According to PET-OMat-S (machine-learned potential), orthorhombic Co₂PtNi (space group Pmmm, #47) (remark: without LO-TO splitting) has a highest zone-center phonon of 238 cm-1.
According to HSE, tetragonal K₂TiWN₄ (space group I4̄, #82) has a volume of 17.4 Å³/atom.
According to GGA-PBEsol, tetragonal Hf₂Cu₂SnSiAs₂ (space group P4̄m2, #115) has a volume of 16.5 Å³/atom.
At the HSE level, tetragonal SrMoPO₂ (space group P4/mmm, #123) (under 16 GPa pressure) shows a density of states within about 0.2 eV of the Fermi level of 0.183 states/eV per atom.
According to SOGGA, hexagonal Hf₆NiGa₂ (space group P6̄2m, #189) has a density of states within about 0.2 eV of the Fermi level of 1.015 states/eV per atom.
According to rVV10, orthorhombic C₄H₆N₂S₂Ge (space group Pmmn, #59) has a formation energy of -0.08 eV/atom.
At the GGA-PBEsol level, orthorhombic VPSe (space group Immm, #71) shows a density of states within about 0.2 eV of the Fermi level of 0.786 states/eV per atom, a spin polarisation near the Fermi level of 14.72 % and a largest spin moment on one atom of 0.299 μB.
At the GGA-PBEsol level, monoclinic Fe₃S₄ (space group C2/m, #12) shows a volume of 12.5 Å³/atom. In the lab, Fe3S4 (R-3m) shows a volume of 17.13 Å³/atom (diffraction).